First-principles data

According to PBE+D3(BJ), InGa3Se3S (P3m1, #156) (P = 2 GPa) has a volume of 23.4 Å³ per atom.
According to optB88-vdW, ZrTiN2I2 (Pmm2) (-2.4% uniaxial strain along [100]) has a volume of 22.7 Å³ per atom.
At the DFT (PBEsol) level, PtPdGe (I-4m2, #119) shows a volume of 16.3 Å³ per atom.
At the SevenNet-0 (machine-learned potential) level, Ge2Sb2S2Te3 (Cm) shows a volume of 31.5 Å³ per atom.
Measurements on unstrained BaTiO3 (Pm-3m) find a volume of 13.14 Å³/atom (298 K, diffraction). At the DFT-LDA level, cubic BaTiO3 (Pm-3m) (-1% uniaxial strain along [001]) shows a volume of 12.3 Å³ per atom.
According to PET-OMat-S (machine-learned potential), Cd3ZnS2Se2 (R3m, #160) has a volume of 26.4 Å³ per atom.
According to DFT (PBE), Cs2SnPbCl6 (P4/mmm, #123) has a volume of 35.8 Å³ per atom.
In experiments on GeO2 (P42/mnm), the volume is 9.20 Å³/atom (diffraction). According to rigid-ion Morse (force field), beta-quartz germanium oxide has a volume of 17.1 Å³ per atom.
According to DFT-LDA, Li2Y (Fd-3m) has a volume of 21.8 Å³ per atom.
According to r2SCAN meta-GGA, Ga3Al3As5Sb (Cm) (+1% biaxial strain in the (001) plane) has a volume of 24.2 Å³ per atom.
According to GFN1-xTB (tight binding), GeSi5 (P3m1, #156) (P = 1 GPa) has a volume of 22.1 Å³ per atom.
At the DFT-LDA level, Al2Pb (P-3m1, #164) shows a volume of 21.7 Å³ per atom.